First-principles data

Compound; Space group; Case; experimental value; Theory; Remark; Result
Li2CuSbS4; Pc, #7; -; -; DFT (PBEsol); -; median energy of the optical transitions 4.089 eV
Pd9Ni2Au; P4/mmm, #123; -; -; r2SCAN meta-GGA; -; net moment 0.4 μB/atom
Hf2Co6C; Fm-3m, #225; -; -; PET-OMat-S (machine-learned potential); -; "longitudinal speed of sound in a polycrystal 5.484 km/s; transverse speed of sound in a polycrystal 3.003 km/s; elastic Debye temperature 440.1 K"
Ag2Au5; R-3m, #166; -; -; DFT (PBEsol); without LO-TO splitting; top optical phonon 169 cm-1
Au6Al; R-3, #148; external pressure of 20 GPa; -; optB86b-vdW; -; density of states within about 0.2 eV of the Fermi level 0.290 states/eV per atom
L21 Ni2VAl; -; -; band gap = 0 eV (Heusler, a metal, no gap); PBEsol+DMFT; -; computed band gap 0.0 eV
Li7Cu; Cmmm, #65; +3% shear deformation between [010] and [100]; -; r2SCAN meta-GGA; -; "density of states within about 0.2 eV of the Fermi level 0.348 states/eV per atom; energy relative to the unstrained cell 0.383 meV/atom; shear stress 0.282 GPa"
Pd2CuGa; P4/mmm, #123; under biaxial strain of +0.8% in the (001) plane; -; HISS; -; "density of states within about 0.2 eV of the Fermi level 0.151 states/eV per atom; mean Fermi velocity 8.253 10⁵ m/s; energy relative to the unstrained cell 1.095 meV/atom; mean in-plane stress, positive in tension 1.453 GPa"
Ta8Co; I4/mmm, #139; under biaxial strain of -1% in the (001) plane; -; r2SCAN meta-GGA; -; computed band gap 0.0 eV
TiSnPtTe6; Cm, #8; -; -; DFT (PBEsol); doubtful: it relaxed to a cell whose proportions differ from the given one's by over 8%; volume 27 Å³/atom
MgZn4SeTe4; R3m, #160; -; -; GW (G0W0 from r²SCAN); -; computed smallest direct gap 1.894 eV
InAl4N2P3; R3m, #160; -; -; r²SCAN+rVV10; doubtful: it includes the strain energy of another functional's geometry; energy of formation -0.7 eV/atom
Ru2CuAl3; P4/mmm, #123; -; -; r2SCAN meta-GGA; -; volume 13 Å³/atom
Al4N3P; Cm; -; -; TASK; -; mean electron mass 0.33 m_e
Li4Ag3; I4/mmm; -; -; AM05; doubtful: it includes the strain energy of another functional's geometry; energy of formation -0.2 eV/atom
C18H10S4; P-1, #2; external pressure of 4 GPa; -; rVV10; -; mean electron mass 0.72 m_e
Co2Pb3; P-3m1, #164; -; -; PET-OMat-S (machine-learned potential); -; "elastic constant C11 75.59 GPa; elastic constant C12 57.52 GPa; elastic constant C13 49.33 GPa; elastic constant C33 100.6 GPa; elastic constant C44 23.43 GPa"
Mn2IrO4; P2/m, #10; -; -; r2SCAN meta-GGA; -; "largest spin moment on one atom 4.356 μB; energy relative to the Cmmm order 82.78 meV/atom"
LiRuC2O6; R-3, #148; -; -; HSE06 hybrid DFT; -; volume 9 Å³/atom
Ag8In3Sn; R3m, #160; uniaxially strained by +2% along [0001]; -; r2SCAN meta-GGA; -; "density of states within about 0.4 eV of the Fermi level 0.334 states/eV per atom; energy relative to the unstrained cell 1.718 meV/atom; uniaxial stress, positive in tension 1.513 GPa"
β-tungsten; -; uniaxially strained by -2% along [111]; unstrained W (Pm-3n): volume = 16.42 Å³/atom (diffraction); SevenNet-l3i5 (machine-learned potential); -; volume 16 Å³/atom
MoMnNi6; P-6m2, #187; -; -; DFT (PBEsol); -; net moment 0.5 μB/atom
C12H8N2Te4; P-1; -; -; r²SCAN+D3(BJ); -; density of states within about 0.4 eV of the Fermi level 0.086 states/eV per atom
Ti8ZnC4; I4/m, #87; -; -; DFT (PBEsol); -; volume 13 Å³/atom